Calculated properties

- LaRu2Si2N (I4/mmm), uniaxial strain ε = -1.5% along [110]: HSE06 calculated band gap 0.00 eV
- Ba2Sc2O5 (P4/mmm), at 6 GPa: rigid-ion Morse (force field) lowest optical phonon at the zone centre (negative if imaginary) 90.17 cm⁻¹
- Ti2WMoS2Se6 (Pmm2), +1% biaxial strain in the (010) plane: r2SCAN+D3(BJ) longest distance from W to its first shell of neighbours 2.538 Å, strain normal to the (010) plane -0.783 %
- CaBiS2Cl (C2/m): PBEsol lowest optical phonon at the zone centre (negative if imaginary) 35.47 cm⁻¹, mean electronic relative permittivity 6.068, long-wavelength refractive index (mean over directions) 2.463
- Ba4BiAsO8 (Cmmm), uniaxial strain ε = -0.75% along [100]: r2SCAN+D3(BJ)+SOC volume 16.5 Å³/atom
- TiRu2Ge (Fm-3m), [110]–[001] shear strain: +5.4%: PET-MAD-S 1.6 (machine-learned potential) lowest optical phonon at the zone centre (negative if imaginary) 173.9 cm⁻¹
- Al2CS (P-4m2): LDA mean electron mass 0.27 m_e
- Ba2IrZnN (P4/mmm): HISS volume 25.3 Å³/atom
- YPb2 (Cmcm), -1.5% (100) biaxial strain: r2SCAN volume 28.0 Å³/atom; vs measured: unstrained YPb2 (Cmcm): volume 27.77 Å³/atom (diffraction)
- ZnPb3S3Se (R3m): r2SCAN (remark: doubtful: the cell's symmetry or starting geometry may have kept it from a lower structure; without LO-TO splitting) top optical phonon 250 cm-1
- Ca4Se2BrCl3 (Cm): r2SCAN+SOC energy of formation -2.52 eV/atom
- C15 LaNi2 (Fd-3m): rVV10 density of states within about 0.2 eV of the Fermi level 0.588 states/eV per atom